Simulation summary

| compound | space group | case | method | volume [A^3/atom] | experiment |
|---|---|---|---|---|---|
| L11 PtCu | R-3m | +4.5% biaxial strain in the (11-20) plane | HSE03 | 14.7 | - |
| In2SnBi2 | C2/m | - | hybrid DFT (HSE06) | 29.3 | - |
| Ti2PtAl3 | Cmmm | - | DFT-PBEsol | 15.2 | - |
| Sn5Si3 | Amm2 | - | PET-OMAD-S (machine-learned potential) | 28.6 | - |
| lanthanum ditelluride (LaTe2) | C2/m | -0.75% [100] uniaxial strain | DFT (r2SCAN) | 37.4 | unstrained LaTe2 (P4/nmm): volume 31.74 Å³/atom (diffraction) |
| NbF4 | I4/mmm | +2% uniaxial strain along [100] | rVV10 | 13.7 | - |
| ScZrRuIr | F-43m | - | mBEEF | 16.8 | - |
| CsNbF6 | R-3m | - | SCAN+rVV10 | 17.8 | CsNbF6 (R-3): volume 18.22 Å³/atom (diffraction) |
| ScHfO | P4/nmm | - | hybrid DFT (HSE06) | 15.0 | - |
| Na2HgGeSe4 | I-42m | - | AM05 | 24.8 | - |
| Rb2NaGaI4 | P2/m | at 4 GPa | DFT (r2SCAN) | 35.2 | - |
| Pd4Ni | I4/mmm | -1% [110] uniaxial strain | hybrid DFT (HSE06) | 14.4 | - |
| Sr2NiAl2Ga | P-6m2 | - | DFT (r2SCAN) | 25.3 | - |
| CdZnTe2 | P-4m2 | - | DFT-PBEsol | 31.0 | - |
| Nb2W | C2/m | - | DFT-PBEsol | 16.8 | - |
| SrPtGa3 | I4mm | - | HSE12s | 20.7 | - |